the study of a defect (r²SCAN, against HSE06's band edges) predicts that interstitial Ni in InGa3O6 [P-1] has a defect's formation energy in mid-gap, under the growth that favours it of 1.06 eV and an interstitial's formation energy in mid-gap, from its element of 1.06 eV.
r2SCAN predicts that Ba$_5$Li$_2$O$_{15}$W$_3$ [#186] has a calculated band gap of 2.50 eV.
r2SCAN predicts that the (102) Fe$_{13}$Tc$_3$ surface [#38] has a surface energy of 2.76 J/m².
r2SCAN gives Ni$_5$Pt$_2$ [#12] a largest atomic moment of 0.89 μB, a magnetisation of 0.65 T, a size of the spin polarisation at Fermi level of 75 % and a lead of parallel spins over the best other order of 60 meV per magnetic atom.
r2SCAN gives Ca3PtZn2 [Pnma] a density of 4.79 g/cm³, an energy above competing phases of 30 meV/atom, a cohesive energy of 3.02 eV/atom and a states at Fermi level of 0.64 per eV per atom.
r²SCAN+rVV10 gives beta-gallium selenide a formation energy of -0.68 eV per atom. In experiments on GaSe (phase not stated), the formation enthalpy is -38.5 kcal/mol (298 K).
r2SCAN gives Zr8In4CN3 [P-3m1] a volume of 17.7 Å³ per atom.
r²SCAN+rVV10 gives Br$_2$Ca$_3$O$_6$Te$_2$ [#12] a density of 3.97 g/cm³, an energy above competing phases of 60 meV/atom and a cohesive energy of 4.63 eV/atom.
r2SCAN predicts that InLiO$_6$Si$_2$ clinopyroxene has a volume of 11.3 Å³ per atom. In the lab, it shows a volume of 11.19 Å³/atom (diffraction).
r2SCAN gives AsNiZr [#62] a bulk modulus of 171 GPa.
r²SCAN, of the electrons alone, at long wavelengths gives GeO$_8$Ti$_3$ [#10] a birefringence of 0.285 and a refractive index of 2.478.
r2SCAN gives the (130) Ga$_3$Ni$_4$Y$_2$ surface [#64] (spin polarization neglected) a surface energy of 1.47 J/m².
r2SCAN gives the (0001) AcGe$_3$Ti surface [#194] a surface energy of 1.26 J/m².
HSE06 predicts that SrSeO$_3$ (strontium selenite) [#11] has a calculated least direct gap of 5.22 eV, a density of 4.59 g/cm³ and an energy above competing phases of -118 meV/atom.
r²SCAN+rVV10 gives F$_7$O$_5$V$_4$ [#1] a formation energy of -2.96 eV per atom.
the study of doping limits (r²SCAN+rVV10, against HSE06's band edges) gives CdCsDyTe$_3$ [#63] a n-type doping limit below the conduction-band bottom of 0.39 eV, a p-type doping limit above the valence-band top of -0.22 eV and a lower doping limit of -0.22 eV.
HSE06 predicts that ordered BaZr$_{0.25}$Ti$_{0.75}$O$_3$ [#160] has a magnetic moment of 0.00 μB per atom.
r2SCAN predicts that ordered ZrSn$_{0.5}$Si$_{1.5}$ [#20] has a density of 5.87 g/cm³, an energy above competing phases of 223 meV/atom, a cohesive energy of 5.21 eV/atom and a states at Fermi level of 0.32 per eV per atom.
r2SCAN gives TiCoPt [Cmcm] a magnetic moment of 0.00 μB per atom.
r2SCAN predicts that the (10-12) surface of CaYIn [P63/mmc] has a surface energy of 0.92 J/m².
the study of adsorption in HSE06 (starting from r²SCAN's structures) gives the (001) surface of Ac3Mg2Au3In [Amm2] (remark: on one of two sides that nearly tie) an adsorption energy of H by HSE06 of -0.40 eV and an adsorption energy of H less that of CO by HSE06 of 0.70 eV.
derived from HSE06, and from the study of doping limits (r²SCAN, against HSE06's band edges) predicts that Cu$_2$GeS$_2$Se [#9] has a span between the two doping limits of 1.30 eV.
r²SCAN+rVV10 predicts that Ag$_3$SiTe$_4$ [#121] has a magnetic moment of 0.00 μB per atom.
r2SCAN predicts that CuLaS$_3$Sr [#63] has a volume of 23.8 Å³ per atom.
r²SCAN+U gives NbV3O8 [Amm2] a largest atomic moment of 1.43 μB, a magnetisation of 0.37 T and a lead of parallel spins over the best other order of 7 meV per magnetic atom.
r2SCAN predicts that DyGa$_7$La$_{24}$O$_{48}$ [#8] has a bulk modulus of 122 GPa.
r2SCAN predicts that Cu$_2$IrSc$_3$ [#164] has a shear modulus of 48 GPa and a Young's modulus of 127 GPa.
r2SCAN predicts that the (110) Al$_2$Se$_2$Te surface [#109] has a surface energy of 0.42 J/m².
a hybrid's calculation of manganese's light (HSE06 ΔSCF on r²SCAN+U's structure, scaled to measurement) gives alpha-magnesium sulfate an energy of Mn²⁺'s emission of 1.987 eV.
r2SCAN predicts that the (01-1) surface of Be8Cd8Sn16SbP31 [P1] has a surface energy of 0.78 J/m².
r2SCAN predicts that Ba4BiAu7F32 [P1] has a bulk modulus of 23 GPa.
HSE06 predicts that pyrochlore yttrium dititanate has a complexity factor of the electrons in HSE06 of 1.6, an electron mass in HSE06, in the lightest direction of 1.12 mₑ, an electron mass in HSE06, in the heaviest direction of 1.12 mₑ, a least vertical distance from the electrons' band to the next, near its edge, in HSE06 of 0.00 eV, an assured complexity factor of the electrons in HSE06 of 1.6 and an assured density-of-states mass of the electrons in HSE06 of 1.56 mₑ.